Simulation summary

Within MACE-MPA-0+D3(BJ) (machine-learned potential), WMoS4 (space group P-3m1) (+1.5% biaxial strain in the (0001) plane) is found to have a cell volume per atom of 18 Å^3/atom.
TaRuCoAl (space group P4mm) was studied in GGA-PBE, where its E_f equals -0.5 eV per atom.
Within DFT-LDA, CsBaBr3 (space group Pnma) is found to have an electron effective mass m* of 0.33 mₑ.
An ultrathin sheet of NbSSe (+1.5% biaxial strain in its plane) was studied in AM05, where its theoretical band-gap energy equals 0.0 eV.
Within CHGNet 0.3.0+D3(BJ) (machine-learned potential), Sc3In2GaN6 (space group C2/m) is found to have a cell volume per atom of 11 Å^3/atom.
Within DFT-LDA, LiAsF6 (space group R-3) (remark: doubtful: the pseudopotential, basis or grid may have caused an error) is found to have a cell volume per atom of 11 Å^3/atom.
When Cu (Fm-3m) is measured, the volume is 11.83 Å³/atom (diffraction). Within GFN1-xTB (tight binding), Cu is found to have a cell volume per atom of 14 Å^3/atom.
Ca2CoAsO6 (space group C2/m) was studied in PBE+U, where its highest spin magnetic moment among all atomic sites equals 3.040 μB.